{"formula": "VSnSe4", "case": "nanosheet", "xc": "PBEsol", "remark": "doubtful", "spin polarisation near the Fermi level [%]": 50.58, "largest spin moment on one atom [μB]": 0.840}
{"formula": "KBiHf2O6", "sg": "Amm2", "xc": "r2SCAN", "theoretical band gap [eV]": 4.08}
{"formula": "B1 NbC", "xc": "LDA", "volume [Å³ per atom]": 10.8, "observed": "volume = 11.16 Å³/atom (diffraction)"}
{"formula": "In3Al3As2Sb4", "sg": "Cm, #8", "xc": "SevenNet-0 (machine-learned potential)", "remark": "without LO-TO splitting", "top optical phonon [cm⁻¹]": 277}
{"formula": "fluorite-type CoSi2", "sg": "Fm-3m", "xc": "PET-OMat-S (machine-learned potential)", "longitudinal speed of sound in a polycrystal [km/s]": 7.572, "transverse speed of sound in a polycrystal [km/s]": 4.015, "elastic Debye temperature [K]": 570.9, "observed": "Debye temperature = 520 K (calorimetric, low-temperature specific heat)"}
{"formula": "Cu3TaSe2S2", "sg": "Cmm2, #35", "case": "-1% biaxial strain in the (001) plane", "xc": "LDA", "volume [Å³ per atom]": 19.8}
{"formula": "CsLaNb2O7", "sg": "P4/mmm, #123", "case": "-2% uniaxial strain along [100]", "xc": "RPBE", "hole mass (harmonic mean over directions) [m_e]": 1.496}
{"formula": "TiIrO4", "sg": "Cmmm, #65", "xc": "PBEsol", "longest distance from Ir to its first shell of neighbours [Å]": 1.977}
{"formula": "GaAl2B3Sb6", "sg": "P3m1, #156", "xc": "MACE-MPA-0 (machine-learned potential)", "volume [Å³ per atom]": 23.7}
{"formula": "K6Si2O7", "sg": "P21/c, #14", "case": "+2.4% uniaxial strain along [010], other dimensions held", "xc": "r2SCAN", "theoretical band gap [eV]": 4.14}
{"formula": "ScGaSb2", "sg": "P3m1", "xc": "LDA", "lowest optical phonon at the zone centre (negative if imaginary) [cm⁻¹]": 23.39}
{"formula": "ScPb2NbO6", "sg": "Amm2", "xc": "PBEsol", "hole mass (harmonic mean over directions) [m_e]": 0.612}